AgBiP2S6 (space group P-1) by HSE06 (remark: it relaxed far from the starting structure) => calculated electronic band gap 2.16 eV [experimental value: band gap 1.7 eV (powder, 295 K, diffuse reflectance)]